Simulation summary

| Formula | Space group | Method | V/N [A^3/atom] | measured |
|---|---|---|---|---|
| Sr$_{2}$ZrTiO$_{6}$ | Pmm2 | RPBE | 14.0 | - |
| Ni$_{3}$Sn | P6$_{3}$/mmc | PET-MAD-S 1.6 (machine-learned potential) | 12.5 | volume 12.89 Å³/atom (diffraction) |
| SnZnS$_{2}$ | R3m | rev-vdW-DF2 | 24.7 | - |
| Mo$_{2}$SSe$_{3}$ | P2/m | PET-MAD-S 1.6+D3(BJ) (machine-learned potential) | 20.0 | - |
| Li$_{3}$AgCl$_{3}$Br | I4mm | DFT-PBE | 20.4 | - |
| Sn$_{2}$Ge$_{2}$SSe$_{3}$ | Pm | rev-vdW-DF2 | 24.7 | - |
| HfTi2Nb2C2N3 | Imm2 | DFT-PBEsol | 10.5 | - |
| LaYLuScO$_{6}$ | R3 | DFT (r2SCAN) | 15.9 | - |